Calculated properties

1. MoGe2 [P6222]: r2SCAN meta-GGA mass density 8.88 g/cm³, energy relative to the most stable decomposition products 93 meV/atom, atomization energy per atom 4.51 eV per atom, total density of states (TDOS) at E$_{F}$ 0.07 per eV per atom; vs observed: MoGe2 (β, MoSi2 type, I4/mmm): density = 8.91 g/cm³ (X-ray)
2. Ba$_{2}$GeTe$_{2}$Se$_{2}$ [#11]: r²SCAN+rVV10 mass density 5.34 g/cm³, energy relative to the most stable decomposition products -10 meV/atom, atomization energy per atom 4.16 eV per atom
3. AgAuTe$_{4}$ [#13]: r²SCAN+rVV10 volume per atom 28.4 Å3/atom; vs observed: volume = 27.76 Å³/atom (diffraction)
4. BaZnO$_{2}$ [#152]: r²SCAN, averaged at 300 K, over all directions direction-averaged hole mass 4.12 m₀
5. LiAu31S16 [R-3m], no spin: B3LYP mass density 8.73 g/cm³
6. Bi$_{3}$AsTe$_{2}$ [#15], neutral bismuth vacancy (VBi): r²SCAN+rVV10 total magnetic moment change ΔM upon vacancy formation 0.00 μB
7. BaNd2NiO5 [Immm]: r2SCAN meta-GGA E$_{f}$ -2.94 eV per atom
8. Sr$_{7}$Bi$_{16}$TiO$_{48}$ [#162]: DFT (PBEsol) net spin moment 0.00 μ_B/atom
9. Si$_{2}$Se [#63], scheme: MBD-FI, parts: layers: HSE06+TS HSE06+TS exfoliation energy 16.7 meV/Å^2
10. zinc-blende SnC [F-43m]: r2SCAN meta-GGA E$_{f}$ 0.75 eV per atom
11. Tl$_{2}$SrTe$_{2}$ [#166]: the study of doping limits (r²SCAN, against HSE06's band edges) n-type Fermi-level pinning position below the conduction band edge 1.01 eV, p-type pinning level E$_{pin}$ − E$_{VBM}$ -0.89 eV
12. Mo$_{6}$Fe$_{3}$NiN$_{2}$ [#4], (100) slab: r2SCAN meta-GGA r2SCAN molecular adsorption energy of NH$_{3}$ -1.24 eV